DFT results

Compound & Space group & Case & Method & Remark & Result & measured \\
\hline
TiCs$_{2}$Se$_{3}$ & Cmcm, #63 & biaxially strained by -2% in the (010) plane & HSE06 & - & lattice constant a 12.86 Å; b 9.614 Å; lattice constant c 6.733 Å; D$_{calc}$ 4.392 g/cm³; mean nearest-neighbour (NN) spacing 2.822 Å; min. Se–1NN distance 2.353 Å & - \\
Au$_{2}$YGe$_{2}$ & I4/mmm, #139 & pressurized to 6 GPa & HSEsol & - & volume per atom 18.3 Å3/atom & - \\
ordered Mg$_{0.25}$Hg$_{0.75}$Se & P-43m, #215 & - & HSE06 & doubtful: it includes the strain energy of another functional's geometry & ΔE$_{mix}$ vs. F-43m MgSe and F-43m HgSe 8.660 meV per atom & - \\
Ca$_{3}$SeSiC$_{2}$ & Cmmm, #65 & - & optB86b-vdW & - & volume per atom 24.8 Å3/atom & - \\
MgBaOS & P6$_{3}$mc, #186 & - & r2SCAN+D3(BJ)-ATM & - & static ε$_{r}$ 9.1 & - \\
Ba2SrCa7Mg2 & I4mm & - & rev-vdW-DF2 & - & DOS within ~0.4 eV of E$_{F}$ 1.291 states/eV per atom & - \\
PbGa$_{2}$Br$_{6}$ & R3, #146 & biaxially strained by -3% in the (0001) plane & SevenNet-0+D3(BJ) (machine-learned potential) & - & minimum optical phonon frequency ω$_{min}$ at the Γ point (imaginary modes negative) 20.88 cm^-1 & - \\
ZrHf$_{3}$CN$_{3}$ & Immm, #71 & - & PBEsol & - & incompressibility 271 GPa & - \\
NiLiP & P4/nmm, #129 & fixed RhNiP cell & PBEsol & - & e-ph resistivity at 300 K (I ∥ ab) 18.31 μΩ cm; e-ph resistivity at 300 K (I ∥ c) 24.86 μΩ cm; electron-phonon mass enhancement parameter λ 0.460; electron mean free path at 300 K 4.380 nm & - \\
TaPt4 & I4/m & - & PBEsol & - & DOS within ~0.4 eV of E$_{F}$ 0.980 states/eV per atom & - \\
LiKSe & P-6m2, #187 & - & WC & without LO-TO splitting & highest-frequency Γ mode without LO–TO splitting 399 cm^-1 & - \\
zinc-blende GaAs & F-43m, #216 & +6.75% shear deformation between [001] and [110] & PET-OMAD-S (machine-learned potential) & - & minimum optical phonon frequency ω$_{min}$ at the Γ point (imaginary modes negative) 246.3 cm^-1 & - \\
ordered CdSe$_{0.2}$Te$_{0.8}$ & I-4, #82 & - & PBEsol & - & second-order elastic constant C$_{13}$ 37.49 GPa; second-order elastic constant C$_{33}$ 54.66 GPa; second-order elastic constant C$_{44}$ 20.24 GPa; Poisson's ratio ν$_{H}$ in the Hill approximation 0.350; isotropic aggregate V$_{P}$ 3.274 km s⁻¹; transverse sound velocity v$_{t}$ of the polycrystalline aggregate 1.571 km s⁻¹ & - \\
In$_{4}$CdSb$_{4}$S & R3m, #160 & - & PET-OMat-S (machine-learned potential) & - & incompressibility 39 GPa & - \\
InSnNi$_{2}$ & P4/mmm, #123 & - & HSE06 & - & minimum optical phonon frequency ω$_{min}$ at the Γ point (imaginary modes negative) 59.17 cm^-1 & - \\
Al3B2P3Sb2 & R3m & on the lattice of Al3B2P3As2 & r2SCAN+SOC & - & DOS within ~0.2 eV of E$_{F}$ 0.133 states/eV per atom & - \\
PbGeCl$_{2}$I$_{2}$ & P-1, #2 & fixed SnPbCl$_{2}$I$_{2}$ cell & DD-PBE0 & - & calculated E$_{g}$ 3.56 eV & - \\
Nb$_{2}$CSb MAX phase & P6$_{3}$/mmc, #194 & - & PBEsol & - & DOS within ~0.2 eV of E$_{F}$ 0.562 states/eV per atom; G$_{H}$ 83.88 GPa; E$_{Hill}$ 219.4 GPa; second-order elastic constant C$_{11}$ 270.4 GPa; second-order elastic constant C$_{12}$ 129.8 GPa; second-order elastic constant C$_{13}$ 157.7 GPa & - \\
NbLaO$_{4}$ & P2/c, #13 & fixed LuNbO$_{4}$ cell & r2SCAN+D3(BJ)-ATM & - & calculated smallest direct gap 4.310 eV & unstrained NbLaO4 (monoclinic fergusonite, C2/c): band gap = 4.35 eV (powder, UV-vis diffuse reflectance) \\
ScCo4Zn & F-43m & +3% uniaxial strain along [111] & PBEsol & - & volume per atom 12.5 Å3/atom & - \\
ordered SnSe$_{0.75}$Te$_{0.25}$ & R-3m, #166 & biaxially strained by -0.75% in the (0001) plane & HISS & - & calculated E$_{g}$ 0.00 eV & - \\
RbKCa2Sb2 & P4mm & - & r2SCAN & - & D$_{calc}$ 3.077 g/cm³; mean nearest-neighbour (NN) spacing 3.323 Å; lattice constant a 5.370 Å; lattice constant c 8.391 Å; average Sb-site bond length (4 nearest neighbors) 3.164 Å & - \\
GaBAsSb & Pmm2, #25 & - & OFR2 & - & ΔE$_{f}$ 0.10 eV/atom & - \\
CuZr$_{2}$Hf & P4/mmm, #123 & biaxially strained by +1.6% in the (001) plane & optB88-vdW & - & volume per atom 20.1 Å3/atom & - \\